Calculated properties

Calculations on orthorhombic Sr2NiIrGe2 [No. 72] with r2SCAN+rVV10 yield a strontium 4d density of states at the Fermi energy per eV per strontium atom of 0.41, a nickel 3d density of states at the Fermi energy per eV per nickel atom of 0.54, an iridium 5d density of states at the Fermi energy per eV per iridium atom of 0.31, a germanium 4s density of states at the Fermi energy per eV per germanium atom of 0.043 and a germanium 4p density of states at the Fermi energy per eV per germanium atom of 0.29.
With r²SCAN, we obtain for tetragonal ZrVSi [No. 129] a per-atom electron population of the occupied Zr(4d) states of 3.2, an EF-referenced center of mass of the occupied Zr 4d partial DOS of -1.88 eV, a per-atom electron population of the occupied V(3d) states of 4.0, an EF-referenced center of mass of the occupied V 3d partial DOS of -1.58 eV, a per-atom electron population of the occupied Si(3p) states of 3.1 and an EF-referenced center of mass of the occupied Si 3p partial DOS of -2.95 eV.
With r²SCAN, we obtain for ScCoRuP2 [I-4m2] a real part of the dielectric function at 633 nm of 2.1 and an imaginary part of the dielectric constant at a wavelength of 633 nm of 17.
Calculations on orthorhombic Ti3ZnB4 [No. 47] with r²SCAN yield a spectral reflectance R(λ) at 450 nm of 48 %, a spectral reflectance R(λ) at 550 nm of 48 %, a spectral reflectance R(λ) at 633 nm of 55 % and a spectral reflectance R(λ) at 650 nm of 55 %.
Calculations on tetragonal Zr10RhSnSb4 [No. 97] with r²SCAN yield a per-atom electron population of the occupied Zr(4d) states of 3.2, an EF-referenced center of mass of the occupied Zr 4d partial DOS of -1.69 eV, a per-atom electron population of the occupied Rh(4d) states of 8.2, an EF-referenced center of mass of the occupied Rh 4d partial DOS of -2.77 eV, a per-atom electron population of the occupied Sn(5s) states of 1.3 and an EF-referenced center of mass of the occupied Sn 5s partial DOS of -8.34 eV.
Calculations on orthorhombic Ti2VB4 [No. 71] with r²SCAN yield an abs. cross section per particle volume (small sphere in water, 400–700 nm) of 13 μm²/μm³ and an abs. cross section per particle volume (small sphere in water, 700–1350 nm) of 5.0 μm²/μm³.
Calculations on rhombohedral AgTaO3 [No. 148] with r²SCAN yield a calculated smallest valence-to-conduction band separation at the same k-point of 2.75 eV and a calculated SOC-corrected band gap of 2.66 eV.
With r²SCAN, we obtain for hexagonal Y3Mg4 [No. 176] an E_f of -0.03 eV atom⁻¹.
With r²SCAN, we obtain for tetragonal Y2MnPt3Al4 [No. 115] a total magnetic moment per atom of 0.00 μB/atom.
Calculations on monoclinic V2F7 [No. 4] with r2SCAN+U yield an E_f of -3.01 eV atom⁻¹.
With r²SCAN, we obtain for orthorhombic YFe6Ge6 [No. 71] a largest sphere-integrated spin magnetic moment of 2.55 Bohr magnetons and a ΔE (lowest non-altermagnetic order minus lowest altermagnetic order) of -142 meV per magnetic atom. When YFe6Ge6 (Cmcm) is measured, the ordered moment is 1.88 μB (for Fe, 2 K, neutron powder diffraction).
Calculations on cubic Ca4P2Se [No. 227] with r2SCAN+rVV10 yield a conduction-band effective mass of 0.51 m₀.
Calculations on monoclinic Ba2LaBiO6 [No. 12] with r²SCAN yield a conduction-band effective mass of 0.50 m₀.
With r²SCAN, we obtain for Ba2Au6ZnAl [R-3m] a stiffness coefficient c11 of 105 GPa, a stiffness coefficient c12 of 56.1 GPa, a stiffness coefficient c13 of 53.8 GPa, a stiffness coefficient c33 of 86.8 GPa, a stiffness coefficient c44 of 16.9 GPa and a stiffness coefficient c14 of -10.3 GPa.
With r2SCAN+rVV10, we obtain for monoclinic InGaSe3 [No. 9] an E(VB) − E(VB−1) of 0.13 eV.
With r²SCAN, we obtain for Mn2GaB2 [Cmmm] an absorptive part of the interband relative permittivity at 0.5 eV of 40, an absorptive part of the interband relative permittivity at 0.75 eV of 34, an absorptive part of the interband relative permittivity at 1 eV of 28, an absorptive part of the interband relative permittivity at 1.25 eV of 22, an absorptive part of the interband relative permittivity at 1.5 eV of 18 and an absorptive part of the interband relative permittivity at 2 eV of 14.
With r²SCAN, we obtain for MnPaNSe2 [P4/nmm] a Fermi-level density of states g(EF) in the presence of SOC of 0.17 per eV per atom.
With r2SCAN shifted to the HSE06 gap, we obtain for rhombohedral Ba2Zr7O16 [No. 148] a static refractive index n(0) of 2.06, an ε_inf of 4.26, a refractive index n (λ = 589 nm) of 2.10, a Δn(λ → ∞) of 0.057, a Δn at 589 nm of 0.062 and an Abbe no. of 39.
Calculations on orthorhombic Cu2GeO3 [No. 44] with r²SCAN yield a per-atom electron population of the occupied O(2p) states of 5.1 and an EF-referenced center of mass of the occupied O 2p partial DOS of -5.69 eV.
Calculations on rhombohedral BaPt2Ga [No. 166] with r²SCAN yield an electric field gradient Vzz at Ba of -16.9 ×10²¹ V/m², a ηQ(Ba) of 0.00, a magnitude of the Ba quadrupole coupling constant of 96.2 MHz, a frequency of the uppermost Ba NQR line of 48.1 MHz, an electric field gradient Vzz at Ga of 10.1 ×10²¹ V/m² and a ηQ(Ga) of 0.00.
With r²SCAN, we obtain for monoclinic SrGeO3 [No. 15] a mean net atomic charge of Sr from Bader analysis of 1.66 e, a mean net atomic charge of Ge from Bader analysis of 2.43 e and a mean net atomic charge of O from Bader analysis of -1.36 e.
With r²SCAN, we obtain for trigonal ordered YPt2In0.5Al0.5 [No. 164] a wavelength of the reflectance dip of 410 nm and a reflectivity at the dip wavelength of 38 %.
With r²SCAN, we obtain for tetragonal Ta2Pd9Te [No. 123] a dNN(Ta–Pd) of 2.66 Å, a nearest-neighbour Pd–Pd distance of 2.75 Å and a dNN(Pd–Te) of 2.80 Å.
Calculations on PrB6 [Pm-3m] with r²SCAN yield an E_f of -0.55 eV atom⁻¹.